Calculated properties

When tetragonal Pb₄Ga₄GeS₁₂ (P4̄2₁c) (on the r2SCAN structure) is calculated with G0W0@HSE06, the calculated band gap is 3.60 eV. In experiments on Pb4Ga4GeS12 (P-421c), the band gap is 2.28 eV (optical absorption edge).
We ran revPBE on CdI2-type GeI₂ (P3̄m1) (remark: it relaxed far from the starting structure) and found that its calculated least direct gap is 2.55 eV. In the lab, it shows a band gap of 2.59 eV (optical measurement).
We ran HSE06 on orthorhombic Cs₄Ge(P₂Se₆)₂ (Pca2₁) (remark: it relaxed far from the starting structure) and found that its calculated band gap is 2.50 eV. Experiment gives Cs4Ge(P2Se6)2 (orthorhombic) a band gap of 2.0 eV.
When ulexite (NaCaB₅O₆(OH)₆·5H₂O) is calculated with optB88-vdW, the elastic constant C33 is 68.9 GPa, the elastic constant C44 is 19.5 GPa and the elastic constant C66 is 14.0 GPa.